Calculated properties

Crystal & Space group & Case & Method & Remark & Result & experiment \\
\hline
alpha-AgGaO$_{2}$ & R-3m & - & rMS-RPBEl & - & mean atomic volume 12.4 Å³ per atom & AgGaO2 (Pna21): volume = 13.59 Å³/atom (293 K, diffraction) \\
monoclinic SrZnP & C2/m & - & HSE06 & - & theoretical E$_{g}$ 1.03 eV & - \\
Hf3SiO8 & I-42m & - & r2SCAN & - & lowest zone-center optical phonon frequency (negative if imaginary) 87.98 cm^-1 & - \\
hexagonal HfTiAsP & P6$_{3}$mc & - & HSE06 & - & electronic DOS in a window of about ±0.2 eV centered on the Fermi energy 0.218 states/eV per atom & - \\
tetragonal ZrCuAl$_{2}$ & P4/mmm & - & PBEsol & - & electronic DOS in a window of about ±0.2 eV centered on the Fermi energy 0.394 states/eV per atom; mean Fermi velocity ⟨v$_{F}$⟩ 5.447 10⁵ m/s; Voigt–Reuss–Hill shear modulus 77.19 GPa; isotropic Young's modulus in the Voigt–Reuss–Hill (VRH) scheme 190.6 GPa; c$_{11}$ 201.7 GPa; c$_{12}$ 79.98 GPa & - \\
trigonal Al$_{3}$N$_{2}$P & P3m1 & [0001], [11-20] shear strain component = +1.5% & SevenNet-0 (machine-learned potential) & - & elastic strain energy 0.443 meV/atom; shear component of the stress tensor 0.721 GPa & - \\
YGe2 & P6/mmm & - & PET-OMat-S (machine-learned potential) & - & mean atomic volume 21.9 Å³ per atom & - \\
monoclinic Ba$_{2}$La$_{2}$Ag$_{2}$SeS$_{5}$ & Cm & - & PBEsol & - & E$_{form}$ -1.65 eV/atom & - \\
cubic BaNa$_{2}$Mg & Fm-3m & - & vdW-DF3-opt2 & - & theoretical E$_{g}$ 0.00 eV & - \\
orthorhombic Mg$_{3}$Al & Fmmm & - & HSE06 & - & mean atomic volume 21.0 Å³ per atom & - \\
tetragonal Rh$_{4}$IrAl$_{5}$ & P4/mmm & - & PET-OMat-S (machine-learned potential) & - & c$_{44}$ 110.7 GPa; Poisson's ratio from the Hill-averaged bulk and shear moduli 0.291; longitudinal wave velocity of the polycrystalline aggregate 5.979 km/s; polycrystalline transverse sound velocity 3.247 km/s; Θ$_{D}$ (elastic) 452.4 K & - \\
Mo2IrSi3 & P4/mmm & +3% biaxial strain in the (110) plane & HSE06 & without LO-TO splitting & highest phonon wavenumber at q = 0 (without LO–TO splitting) 367 cm^-1 & - \\